Computed values

orthorhombic KScTe3Zn (Cmcm, orthorhombic)
functional: DFT-HSE06
calculated least direct gap: 1.77 eV

BaSiTeO6 (P312)
functional: DFT-r2SCAN
electronic permittivity by r2SCAN: 3.17

monoclinic N2SiSr (P21/c, monoclinic)
functional: the Bethe-Salpeter equation for an X-ray absorption spectrum (on r2SCAN's bands)
remark: at one of N's 2 sites
cross-section at the first peak of the N K edge by the Bethe-Salpeter equation: 1.52 Mb

LiInSi2O6 (C2/c)
functional: DFT-HSE06
volume: 11.3 Å³/atom
observed: volume 11.19 Å³/atom (diffraction)